Computed values

| crystal | space group | system | lab value | theory | remark | cell volume per atom [Å³ per atom] |
|---|---|---|---|---|---|---|
| Pb5MgSe3S3 | P4/mmm | - | - | DFT (PBEsol) | - | 26.0 |
| ordered HfSe0.5Te0.25S1.25 | Cm | - | - | SCAN+rVV10 | - | 24.3 |
| C3S8 | P-1 | pressurized to 4.5 GPa | C3S8 (P-1) at ambient pressure: volume = 20.98 Å³/atom (diffraction) | HSE06+D3(BJ) | - | 16.6 |
| Ti2SiPTe2 | P-4m2 | - | - | r2SCAN+rVV10 | - | 20.2 |
| KFeO3 | Pm-3m | - | - | PET-OMat-S (machine-learned potential) | - | 12.2 |
| C2HgN2Se2 | Cmce | - | - | vdW-DF-cx | - | 21.1 |
| WO3 | Pbcn | (001) biaxial strain, ε = -3% | unstrained WO3 (P21/c): volume = 13.24 Å³/atom (diffraction) | DFT (PBEsol) | - | 13.3 |
| Ba3CaHf2S8 | P-3m1 | - | - | SevenNet-l3i5 (machine-learned potential) | - | 30.2 |
| C4H16B5NO11 | P1 | (001) biaxial strain, ε = +0.75% | unstrained C4H16B5NO11 (P1): volume = 9.50 Å³/atom (120 K, diffraction) | r2SCAN+D3(BJ) | doubtful: the cell isn't fully relaxed | 9.2 |
| Ti5Mo4Al | P4/mmm | - | - | EAM (force field) | - | 16.7 |
| ordered Cd0.8Zn0.2Se | I-4 | - | - | Stillinger-Weber (force field) | - | 26.6 |
| MgTiCl6 | R-3 | - | - | r2SCAN meta-GGA | - | 22.5 |
| Nb2Co3Mo | R-3m | - | - | SevenNet-0 (machine-learned potential) | - | 13.9 |
| Li2CaPbCl6 | R3 | +1.5% uniaxial deformation along [0001] | - | PET-OMAD-S (machine-learned potential) | - | 23.6 |
| ordered In0.5Ga0.375Al0.125Sb | P-4m2 | - | - | PET-OMat-S (machine-learned potential) | - | 33.2 |
| ordered RbKZnSn0.5Si0.5 | Amm2 | - | - | DFT (PBEsol) | - | 33.9 |
| ScZr2In3 | Cmmm | - | - | r2SCAN meta-GGA | - | 22.0 |
| Na2IrF6 | P-31m | - | - | HSE06 hybrid DFT | - | 13.6 |
| rock salt BaO | - | - | - | DFT (PBEsol) | - | 20.9 |
| Hf6NO | P-3 | (0001) biaxial strain, ε = +1% | - | PET-MAD-S 1.6 (machine-learned potential) | - | 17.4 |
| Ir7Hg | Fm-3m | (111) biaxial strain, ε = -1.5% | - | MS2 | - | 14.3 |
| Rh2Ga2Sn | P-3m1 | - | - | DFT-LDA | - | 16.4 |
| CsO3I | R3m | - | volume = 20.37 Å³/atom (296 K, diffraction) | PET-OMAD-S (machine-learned potential) | - | 19.5 |
| In3PAs2 | Imm2 | (001) biaxial strain, ε = -1.6% | - | GFN1-xTB (tight binding) | - | 27.2 |